Calculated properties

cubic Cu-Zr-Pd compound Cu<sub>4</sub>ZrPd<sub>3</sub> (space group Im-3m)
functional: PBEsol
E<sub>form</sub>: -0.16 eV per atom

orthorhombic Y-Nb-V-Sn compound YNb<sub>5</sub>VSn<sub>6</sub> (space group Cmm2)
functional: SCAN
remark: doubtful: it includes the strain energy of another functional's geometry
E<sub>form</sub>: -0.39 eV per atom

monoclinic VTiGeSi<sub>3</sub> (space group C2)
functional: MACE-MPA-0 (machine-learned potential)
atomic volume: 13.8 Å³/atom

2H-AlP, (11-20) surface plane, 9.7 Å thick layer
functional: PBEsol+D3(BJ)
E<sub>vac</sub> − E<sub>CBM</sub>: 3.83 eV

orthorhombic silver sulfide (Ag<sub>2</sub>S) (space group Cmcm), (010) surface plane, 6.9 Å thick layer
functional: PBEsol
ionisation energy: 5.77 eV

orthorhombic palladium nickel silicide (PdNiSi<sub>2</sub>) (space group Pmn2<sub>1</sub>), (100) surface plane, 5.1 Å thick layer
functional: PBEsol
D(E) averaged from about 0.2 eV below to about 0.2 eV above E<sub>F</sub>: 0.384 states/eV per atom

tetragonal Co-Ni-In compound CoNiIn<sub>2</sub> (space group P4/mmm)
functional: LDA
E<sub>form</sub>: -0.06 eV per atom

rutile SnO<sub>2</sub> (space group P4<sub>2</sub>/mnm), (100) surface plane, 11.9 Å thick layer
functional: HSEsol
computed bandgap energy: 2.89 eV
observed: bulk SnO2 (rutile, P42/mnm): band gap 3.8 eV (powder, UV-vis-NIR diffuse reflectance)